{"compound": "Hf₂GeSiO₈", "space_group": "#115", "method": "DFT (PBEsol)", "mean electron effective mass [electron masses]": 0.58}
{"compound": "Nb2N", "space_group": "I41/amd", "system": "on the lattice of Mo2N", "method": "DFT-LDA", "density of states within about 0.2 eV of the Fermi level [states/eV per atom]": 0.458}
{"compound": "Mn₄NiC₂As", "space_group": "#187", "method": "r2SCAN meta-GGA", "formation energy [eV per atom]": 0.0}
{"compound": "Mn₂NiPdAl₄", "space_group": "#47", "system": "ε_biax = +4.5% in the (001) plane, all other strains zero", "method": "DFT (PBEsol)", "mean distance to the nearest neighbour [Å]": 2.606, "shortest distance from Mn to its first shell of neighbours [Å]": 2.631, "longest distance from Mn to its first shell of neighbours [Å]": 3.346}
{"compound": "BaGa2B2O7", "space_group": "R32", "method": "MACE-MPA-0 (machine-learned potential)", "remark": "without LO-TO splitting", "highest zone-center phonon frequency [cm⁻¹]": 1206}
{"compound": "Ta₄Mo₃Ir", "space_group": "#47", "method": "DFT (PBEsol)", "elastic Debye temperature [K]": 345.6}
{"compound": "KScSe2", "space_group": "P4/mbm", "method": "SevenNet-0 (machine-learned potential)", "volume [Å³ per atom]": 30}
{"compound": "LiC₂S₂", "space_group": "#12", "method": "evGW0@r2SCAN", "theoretical band gap [eV]": 2.3}
{"compound": "GaP", "space_group": "R-3m", "method": "SevenNet-l3i5 (machine-learned potential)", "volume [Å³ per atom]": 21, "measured": "GaP (F-43m): volume = 20.24 Å³/atom (diffraction)"}
{"compound": "La₂Ni₃MnSn₄", "space_group": "#115", "method": "PET-OMat-S (machine-learned potential)", "remark": "not the ground state", "formation energy [eV per atom]": -0.5}
{"compound": "C₆H₇FO₃", "space_group": "#1", "method": "HSE06+BSE", "binding energy of the lowest direct exciton [eV]": 2.490, "refractive index at 589 nm with excitons": 1.653}
{"compound": "Zn₅HgSe₃Te₃", "space_group": "#156", "method": "HSE06 hybrid DFT", "theoretical band gap [eV]": 1.2}
{"compound": "Ga3BNAs3", "space_group": "Cm", "method": "PET-MAD-S 1.6 (machine-learned potential)", "formation energy [eV per atom]": -0.1}
{"compound": "EuPd₃B", "space_group": "#221", "method": "PBEsol+SOC", "density of states within about 0.2 eV of the Fermi level [states/eV per atom]": 1.875, "largest spin moment on one atom [μB]": 6.395, "largest orbital moment on one atom, in size [μB]": 0.620}
{"compound": "sulphur (S)", "space_group": "#136", "system": "at 4 GPa", "method": "HSE06+D3(BJ)", "remark": "doubtful", "density of states within about 0.2 eV of the Fermi level [states/eV per atom]": 0.324, "mean Fermi velocity [10⁵ m/s]": 9.333}
{"compound": "Ba₃SrPd₂O₆", "space_group": "#5", "method": "PBEsol+DMFT", "largest lasting moment of a d shell in the paramagnet [μB]": 0.031, "largest instantaneous moment of a d shell [μB]": 0.832}